DFT results

formula; space group; theory; result; expt.
tetragonal CuCoTi2; P4/nmm, tetragonal; MS2; calculated bandgap 0.00 eV; -
monoclinic Pd2Co2GeSi3; Pm, monoclinic; LDA; volume 13.0 Å³ per atom; -
Pt; Fm-3m; PBE; "unit-cell parameter a 3.968 Å; D_calc 20.75 g/cm3; ⟨dNN⟩ 2.806 Å; mean Pt–neighbor distance (12 nearest neighbors) 2.806 Å"; a = 3.924 Å (fcc), density = 21.4 g/cm³ (at STP)
tetragonal MoO3; P4/nmm, tetragonal; SevenNet-0 (machine-learned potential); volume 14.8 Å³ per atom; MoO3 (Pnma): volume = 12.68 Å³/atom (diffraction)